Calculations on trigonal Sr$_2$CN$_2$F$_2$ in P-3m1, #164 (+0.5% axial strain in the [1-100] direction) with optB88-vdW yield a cell volume per atom of 16.9 Å^3/atom.
With HSE06+D3, we obtain for triclinic SeTe$_2$ in P1, #1 (+1% (001) biaxial strain, out-of-plane dimension fixed) a lowest zone-centre optic mode frequency (negative when imaginary) of 43.59 cm^-1.
Measurements on Nb3Ir (Pm-3n) find a volume of 16.89 Å³/atom (diffraction). Calculations on A15 Nb$_3$Ir with WC yield a cell volume per atom of 16.7 Å^3/atom.
Calculations on RbAlPH in P63mc (+3% biaxial strain in the (0001) plane) with HSE06 yield a lattice constant a of 4.088 Å, a unit-cell edge length c of 12.54 Å, a theoretical density of 2.642 g/cm3, an average nearest-neighbor distance of 2.126 Å, a minimum first-shell coordination distance d$_{min}$ of Al of 1.656 Å and a maximum distance from Al to its first-shell neighbors of 1.656 Å.
With PET-MAD-S 1.6 (machine-learned potential), we obtain for FrYSe2 in R-3m (-0.8% uniaxial strain along [11-20]) a lowest zone-centre optic mode frequency (negative when imaginary) of 37.26 cm^-1.
With vdW-DF2, we obtain for cubic titanium aluminide in Fd-3m, #227 a cell volume per atom of 16.9 Å^3/atom.
With MACE-MPA-0 (machine-learned potential), we obtain for orthorhombic Hf$_2$ZrGa$_3$ in Cmmm, #65 ((001)-plane biaxial strain: +1.5%) a lowest zone-centre optic mode frequency (negative when imaginary) of 76.39 cm^-1.
With HSE06, we obtain for PdNiAgIn2 in P3m1 (at 4 GPa) a computed band gap E$_g$ of 0.00 eV.
With r2SCAN, we obtain for Ag2In2SeTe3 in C2 a conduction-band effective mass of 0.06 m0.
Calculations on hexagonal IrC in P6$_3$/mmc, #194 with HSE06 yield a lowest zone-centre optic mode frequency (negative when imaginary) of -1062 cm^-1.
Calculations on Sr2Ru2NiIrAs4 in C222 (-3.6% biaxial strain in the (010) plane) with vdW-DF3-opt2 yield a cell volume per atom of 19.1 Å^3/atom.
Calculations on tetragonal BaAlGaTe$_4$ in P-42m, #111 with MACE-MPA-0 (machine-learned potential) yield a heat of formation of -0.88 eV per atom.
With PET-OMat-S (machine-learned potential), we obtain for tetragonal LiYTe$_2$ in P4/mmm, #123 a bulk elastic modulus of 43 GPa.
Calculations on Li2SiS3 in Cc with r2SCAN+D3(BJ) (remark: doubtful) yield a m$_h$* (harmonic average over directions) of 2.141 m0.
With PET-OMAD-S (machine-learned potential), we obtain for Au3Cu in I4/mmm (+2.4% biaxial strain in the (100) plane) a strain energy E$_s$ of 2.857 meV atom⁻¹ and an average in-plane stress (σ$_{xx}$ + σ$_{yy}$)/2 (tensile > 0) of 1.040 GPa.
Calculations on tetragonal perovskite barium metaplumbate (+2% (100) biaxial strain, out-of-plane dimension fixed) with PBE0 yield a computed band gap E$_g$ of 0.97 eV.
With PBEsol, we obtain for tetragonal ordered Cu$_2$Te$_{0.5}$Se$_{2.5}$ in I4/m, #87 a computed band gap E$_g$ of 0.00 eV.
Calculations on tetragonal CdAt$_2$ in I-42d, #122 with rev-vdW-DF2 yield an elastic stiffness constant C$_{33}$ of 14.85 GPa, an elastic stiffness constant C$_{44}$ of 8.81 GPa, a Γ-point frequency of the computational cell's topmost phonon branch of 128.8 cm^-1, a Poisson's ratio (Hill) of 0.289, an isotropic aggregate V$_P$ of 1.667 km s⁻¹ and a speed of sound (shear waves, polycrystal) of 0.908 km s⁻¹.
With BLYP, we obtain for cubic K$_2$TaRuO$_6$ in Fm-3m, #225 (remark: not the ground state) a DOS near E$_F$ (about ±0.2 eV) of 0.453 states/eV per atom, a DOS spin polarization near E$_F$ of 23.64 % and a maximum site-projected spin moment of 0.809 μ_B.
Calculations on W3VC4 in P-6m2 with PET-OMat-S (machine-learned potential) yield a bulk elastic modulus of 354 GPa.
Calculations on cubic Fe$_4$AlGe$_3$ in Im-3m, #229 with HSE06 yield a cell volume per atom of 11.2 Å^3/atom.
Calculations on orthorhombic Ti$_3$InO in Cmmm, #65 with r2SCAN+D3(BJ) yield a DOS near E$_F$ (about ±0.2 eV) of 0.661 states/eV per atom.
Calculations on orthorhombic TiNb$_2$Mo$_3$ in Cmmm, #65 with PBEsol yield an isotropic aggregate V$_P$ of 5.931 km s⁻¹, a speed of sound (shear waves, polycrystal) of 2.899 km s⁻¹ and a Debye characteristic temperature from elastic data of 384.9 K.
Calculations on tetragonal AgMg$_2$AlO$_4$ in I-42m, #121 with r2SCAN yield a computed band gap E$_g$ of 1.64 eV.
With PBEsol, we obtain for BaMgO2 in P3121 a cell volume per atom of 16.7 Å^3/atom.
With r2SCAN, we obtain for monoclinic ordered In$_{0.5}$Al$_{0.5}$N in Cm, #8 a mean bond length between the In site and its 4 nearest neighbours of 2.136 Å.
Calculations on monoclinic ordered MoS$_{0.25}$Se$_{1.25}$Te$_{0.5}$ in Pm, #6 with rVV10 yield a computed band gap E$_g$ of 0.54 eV.
With SOGGA, we obtain for tetragonal Rb$_2$CdF$_2$I$_2$ in I4/mmm, #139 ((001)-plane biaxial strain: -0.5%) an ε$_s$ of 7.5.
Calculations on orthorhombic gallium niobate in Pnc2, #30 with HSE06+BSE yield an E$_b$^exc of the direct-exciton ground state of 0.598 eV, an energy of the lowest optically active exciton of 4.184 eV and an index of refraction at 589 nm (excitons included) of 2.383.
With WC, we obtain for MgTiIrZn in F-43m a computed band gap E$_g$ of 0.00 eV.
Calculations on trigonal ordered InP$_{0.5}$As$_{0.5}$ in P3m1, #156 (lattice parameters set to In$_2$PSb values) with PBEsol yield a lowest zone-centre optic mode frequency (negative when imaginary) of 39.80 cm^-1.
As measured, GaN (F-43m) has a highest zone-centre phonon of 552 cm⁻¹. With PBEsol+D3(BJ), we obtain for cubic gallium nitride (remark: without LO-TO splitting) a top zone-centre optical mode of 550 cm^-1.